First-principles data

crystal & space group & case & functional & remark & result & expt. \\
\hline
TiIrSn & F-43m & - & r2SCAN, from the optical spectrum & - & conduction-electron plasma energy 3.06 eV & - \\
Y2Ni2Al & Immm & - & r²SCAN & - & net spin moment 0.00 μB/atom & - \\
Hg$_2$Zn$_3$(CN)$_4$Cl$_2$ & No. 21 & - & r2SCAN+rVV10 & - & net spin moment 0.00 μB/atom & - \\
ZnAu$_2$Cl$_4$ & No. 134 & - & r2SCAN+rVV10 & - & net spin moment 0.00 μB/atom & - \\
DyMg$_5$CuAg$_3$ & No. 160 & - & r²SCAN & 4f moments left out & net spin moment 0.00 μB/atom & - \\
Be4N2S & Fd-3m & - & r²SCAN & - & inverse absorption coefficient α⁻¹ at 30.4 nm from time-dependent density functional theory 41.9 nm; inverse absorption coefficient α⁻¹ at 58.4 nm from time-dependent density functional theory 8.1 nm; reflectivity at 30.4 nm (TDDFT) 0.91 %; reflectivity at 58.4 nm (TDDFT) 31.4 % & - \\
BaAl4O7 & P-31c & gap: G0W0 & the Bethe-Salpeter equation (on r2SCAN's bands, from G0W0's gap) & - & calculated first bright exciton energy (based on the G0W0 gap) 7.09 eV & - \\
Th$_2$AsON & No. 156 & - & r2SCAN+rVV10 & - & enthalpy of formation -2.57 eV/atom & - \\
Sr2CuZnSi2 & P-6m2 & - & PBEsol & - & crystal density 4.42 g/cm3; density of states at the Fermi energy 0.26 per eV per atom & - \\
RbMnSb & P4/nmm & - & r²SCAN & - & electron effective mass 0.89 m₀ & - \\
CdAlSbSe & No. 31 & - & r2SCAN+rVV10 & - & crystal density 4.95 g/cm3; formation energy with respect to competing phases -12 meV atom⁻¹; energy of cohesion 3.15 eV/atom & - \\
NaBaCu2As2 & P-3m1 & - & r2SCAN+rVV10 & - & width of the energy window where the principal components of Re ε differ in sign 0.45 eV; C*$_{ab}$ 18; lightness index L* 63; redness (a*) 9; CIE b* 16; smallest eigenvalue of the plasma frequency tensor 1.03 eV & - \\
Al$_3$BS$_6$ & No. 1 & - & r²SCAN & - & calculated direct band gap 2.68 eV & - \\
ordered MoTe$_{1.5}$Se$_{0.5}$ & No. 156 & - & r2SCAN+rVV10, averaged at 300 K & - & average hole effective mass 1.618 m₀ & - \\
TlBi$_2$ & No. 65 & - & linear response in PBEsol & - & electron-phonon coupling parameter λ$_{el}$-ph 1.10 & TlBi2 (P6/mmm): electron–phonon coupling constant = 1.63 (tunnelling, quoted from Dynes) \\
Ca$_4$Ga$_3$Al$_3$O$_{13}$ & No. 218 & - & r2SCAN, of the electrons alone, at long wavelengths & - & optical index n 1.652; n$_{max}$ − n$_{min}$ 0.000 & - \\
PbAcTe & No. 139 & - & r²SCAN & - & average volume per atom 36.1 Å³ per atom & - \\
Li$_3$MgF$_2$ & No. 166 & - & r2SCAN+rVV10 & - & enthalpy of formation -1.86 eV/atom & - \\
Hg$_5$Al & No. 194 & - & r²SCAN & - & average volume per atom 24.6 Å³ per atom & - \\
Al$_5$AsO$_9$ & No. 36 & - & HSE06 & - & calculated direct band gap 6.07 eV & - \\
Ga$_2$Al(AsO$_4$)$_3$ & No. 5 & gap: G0W0 & the Bethe-Salpeter equation (on r2SCAN's bands, from G0W0's gap) & - & calculated first bright exciton energy (based on the G0W0 gap) 6.90 eV & - \\
Cs2MnCl6 & Fm-3m & - & r2SCAN+rVV10 & - & enthalpy of formation -1.86 eV/atom & - \\
Ca2Ge3Te5 & Cm & - & HSE06 & - & calculated energy gap 1.25 eV & - \\
Ag$_2$Te$_3$ & No. 43 & - & HSE06 & - & calculated direct band gap 0.70 eV & - \\
InCl & Cmcm & - & HSE06+D3 & - & net spin moment 0.00 μB/atom & - \\
Tl$_2$CuNbTe$_4$ & No. 5 & - & r2SCAN, of the electrons alone, at long wavelengths & - & n$_{max}$ − n$_{min}$ 0.156; optical index n 3.303 & - \\
CsLuO2 & I-42d & - & r²SCAN & - & average volume per atom 22.6 Å³ per atom & - \\
Cs9Mo6Re5O40 & P1 & - & r²SCAN & - & average volume per atom 21.7 Å³ per atom & - \\
K$_3$(NO$_2$)$_2$I & No. 8 & - & r²SCAN & - & crystal density 2.38 g/cm3; formation energy with respect to competing phases 19 meV atom⁻¹; energy of cohesion 3.58 eV/atom & - \\
RaGaBO$_4$ & No. 82 & - & r²SCAN & - & average volume per atom 14.7 Å³ per atom & - \\
ZrTiCu & No. 107 & element: Cu & r2SCAN+rVV10 & - & electric field gradient V$_{zz}$ at the Cu site -3.96 10²¹ V/m²; η$_Q$(Cu) 0.00; ⁶³Cu nuclear quadrupole coupling constant (NQCC) 21.09 MHz; zero-field ⁶³Cu NQR line frequency 10.54 MHz & - \\
Na7LiO4 & P-43m & - & GW (G0W0 from r2SCAN) & - & calculated energy gap 4.86 eV & - \\